Simulation summary

AgFeO₂ (I4̄2d, No. 122) was studied in HISS, where its calculated minimum direct band gap equals 3.170 eV and its max. atomic spin moment ms equals 3.973 μB. Experiment gives AgFeO2 (3-layer polytype, R-3m) an optical gap of 1.82 eV (powder, diffuse reflectance).
Ir₂CuAl (Fm3̄m, No. 225) was studied in r2SCAN-L, where its volume equals 13.4 Å3/atom.
Within MACE-MPA-0 (machine-learned potential), cubic Na3Sb (Fm-3m) (+0.5% uniaxial strain along [001]) is found to have an E(ε) − E(0) of 0.009 meV/atom and a longitudinal stress in uniaxial tension (+) or compression (−) of 0.023 GPa.
B₄N₂AsP (Pm, No. 6) (pressurized to 3 GPa) was studied in DFT (r2SCAN), where its average DOS within approximately ±0.2 eV of the Fermi level equals 0.014 states/eV per atom.
HfTiMoNi (F4̄3m, No. 216) was studied in DFT (PBEsol), where its resistivity ρ at 300 K equals 12.0 μΩ-cm.
Be₃HgTe₄ (P4̄3m, No. 215) ((110) plane strained biaxially by +1.5%) was studied in GFN1-xTB (tight binding), where its E(ε) − E(0) equals 5.287 meV/atom and its ⟨σ∥⟩ (tension positive) equals 2.321 GPa.
ScGaAl₂N₄ (Cmmm, No. 65) (+0.75% strain applied along the [100] axis) was studied in PET-OMAD-S (machine-learned potential), where its minimum optical phonon frequency ω_min at the Γ point (imaginary modes negative) equals 181.2 1/cm.
Within BLYP, Ti3PtB4 (Pmmm) (remark: doubtful: it includes the strain energy of another functional's geometry) is found to have an E_f of -0.93 eV per atom.